Compound; Symmetry; Case; Functional; Remark; Ionization energy [eV]; measured
orthorhombic TiSiO4; Pmn2_1, no. 31; (100) slab, 5.6 Å film; PBEsol; doubtful: a label or description may not fit the structure that was computed; 7.80; -
monoclinic MoSTe; Cm, no. 8; ultrathin sheet, 1 layer; LDA; doubtful; 5.18; -
rhombohedral Zn2STe; R3m, no. 160; (11-20) slab, 4.0 Å film; PBEsol; -; 5.73; -
thortveitite-type Mg2As2O7; C2/m, no. 12; (110) slab, 10.3 Å film; PBE; -; 7.64; -
tetragonal ZnLiPS4; I-4, no. 82; (100) slab, 11.4 Å film; PBE; -; 6.06; -
monoclinic Be4Mg2P3N; Cm, no. 8; (010) slab, 7.0 Å film; vdW-DF-cx; -; 4.79; -
rutile GeO2; -; (100) slab, 6.6 Å film; revPBE+D3(BJ); -; 8.34; -
ScAlN2; P3m1; (11-20) surface, 8.3 Å film; LDA; -; 4.56; -
GeS; -; neutral Ge-on-S antisite in a sheet, 32-atom cell; PBE; -; 4.91; -
rhombohedral Sb2Te3; R-3m, no. 166; ultrathin sheet, 1 layer; LDA; -; 5.17; -
stishovite (SiO2); P42/mnm; (110) surface, 14.8 Å film; HSE06@PBE; -; 9.26; SiO2 (amorphous): ionisation energy 9.4 eV
HfSeTe; -; ultrathin sheet; rSCAN; -; 4.89; -
beta-GaSe; -; ultrathin sheet, 2 layers; HSE06@PBE; -; 5.86; GaSe (phase not stated): ionisation energy 5.4 eV
w-BN; -; (11-20) slab, 3.8 Å film; PBE; -; 6.20; -
rhombohedral LaGaO3; R-3c; (11-20) surface, 5.5 Å film; PBEsol; -; 5.97; -
TiO2-II; Pbcn; (001) surface, 9.9 Å film; PBE; -; 6.99; TiO2 (P42/mnm): ionisation energy 7.36 eV (single crystal, (001) face, photoelectron spectroscopy)
GeSb2S2Te2; R3m; sheet, 2 layers; rSCAN; doubtful; 4.13; -
SiGe; Ama2; (010) surface, 16.6 Å film, hydrogen-capped; PBE0@PBE; -; 5.27; -
InScO3; R3c; (11-20) surface, 5.4 Å film; PBEsol; -; 5.97; -
V2ZrO6H2; -; Vac_{V}^× center in a sheet, 33-atom cell; PBE; doubtful; 6.18; -
rhombohedral Sb2Se3; -; ultrathin sheet, 1 layer; r2SCAN+rVV10; -; 5.57; Sb2Se3 (orthorhombic, Pbnm setting, Pnma): ionisation energy 5.13 eV ((100) face, XPS valence band edge and secondary electron cut-off)
B1 CaTe; -; (001) slab, 9.4 Å film; PBEsol+D3(BJ); -; 4.64; -
trigonal Y3LaO6; P3m1, no. 156; (11-20) slab, 5.6 Å film; r2SCAN+rVV10; -; 4.16; -
tetragonal Al5P2As3; I-4m2, no. 119; (100) slab, 5.9 Å film; LDA; -; 5.60; -